We ran GGA-PBEsol on trigonal AuPd2CoSn2 [P3m1, no. 156] and found that its formation energy is -0.25 eV/atom.
We ran MACE-MPA-0 (machine-learned potential) on tetragonal Hf3VNi4 [P4/mmm, no. 123] and found that its formation energy is -0.31 eV/atom.
When monoclinic BaSrLaBiO6 [Cm, no. 8] is calculated with vdW-DF-C09 (remark: doubtful: it includes the strain energy of another functional's geometry), the formation energy is -2.60 eV/atom.
When KHfS2 [R-3m] is calculated with PET-OMAD-S (machine-learned potential), the formation energy is -1.55 eV/atom.
When cubic SrCu3O4 [Pm-3n, no. 223] is calculated with GGA-PBEsol, the formation energy is -1.19 eV/atom.
When C10H8 (P21/c) is measured, the formation enthalpy is 78.53 kJ/mol (298.15 K, combustion calorimetry). We ran HSE06+D3(BJ) on C10H8 [P21/c] (remark: doubtful: it includes the strain energy of another functional's geometry) and found that its formation energy is -0.02 eV/atom.
When tetragonal Zr2Ti2BiSb [I4mm, no. 107] is calculated with r2SCAN-L, the formation energy is -0.46 eV/atom.
We ran r2SCAN meta-GGA on rhombohedral Nb8CuNi3In12 [R-3m, no. 166] and found that its formation energy is 0.05 eV/atom.
When trigonal Li3AgLu4Se8 [P-3m1, no. 164] is calculated with AM05 (remark: doubtful: it includes the strain energy of another functional's geometry), the formation energy is -1.56 eV/atom.
We ran PET-OMat-S (machine-learned potential) on triclinic Sn4PbAs2 [P1, no. 1] and found that its formation energy is 0.01 eV/atom.
When Al2TiN3 [Cmmm] is calculated with MACE-MPA-0 (machine-learned potential), the formation energy is -1.29 eV/atom.
We ran PET-OMAD-S (machine-learned potential) on orthorhombic Cu2SiS2Te [Imm2, no. 44] and found that its formation energy is -0.33 eV/atom.